Calculated properties

| Compound | Space group | Case | measured | Theory | Result |
|---|---|---|---|---|---|
| In3Ga4O9(AsO4) | R-3, No. 148 | - | - | r²SCAN+rVV10 | bulk modulus 133 GPa |
| NaPt2Al4 | R-3m, No. 166 | - | - | PBEsol | volume 17.6 Å³ per atom |
| 1T-molybdenum disulfide | - | - | - | r²SCAN+D4 | net moment 0.00 μB per atom |
| Mg2Zn | I4/mcm, No. 140 | - | - | r2SCAN | density 3.25 g/cm³; energy above competing phases 5 meV/atom; cohesive energy 1.71 eV/atom; states at Fermi level 0.37 per eV per atom |
| Nb4N5 (100) | I4/m, No. 87 | - | - | r2SCAN | work function 3.74 eV |
| Co18Ag20Ge3 (0001) | P-3, No. 147 | slab: large | - | r2SCAN | adsorption energy of C by r2SCAN 4.74 eV; adsorption energy of CH3 by r2SCAN 0.91 eV; adsorption energy of C less that of CH3 by r2SCAN 3.83 eV |
| Fe2RhBO6 (100) | P212121, No. 19 | - | - | HSE06, as a correction to r²SCAN+U | ionisation energy by HSE06 7.37 eV; electron affinity by HSE06 4.47 eV |
| C15 LaPt2 | Fd-3m, No. 227 | - | volume 19.43 Å³/atom (diffraction) | r2SCAN | volume 19.9 Å³ per atom |
| TaCuAs2 | Pnma, No. 62 | NM calculation | - | r2SCAN | energy of formation -0.12 eV per atom |
| Cd14SnSe16 | Pma2, No. 28 | - | - | r²SCAN+rVV10 | theoretical band gap 1.03 eV |
| TlSrHfSbO6 | F-43m, No. 216 | - | - | G₀W₀@r²SCAN (with r²SCAN's spin-orbit coupling added) | theoretical least direct gap by G0W0 with spin-orbit coupling 4.24 eV; theoretical excess of the least direct gap over the band gap by G0W0 with spin-orbit coupling 0.00 eV |
| SrO2 (strontium peroxide) | I4/mmm, No. 139 | - | density 4.7 g/cm³ (tetragonal) | r2SCAN | density 4.76 g/cm³; energy above competing phases 9 meV/atom; cohesive energy 4.58 eV/atom |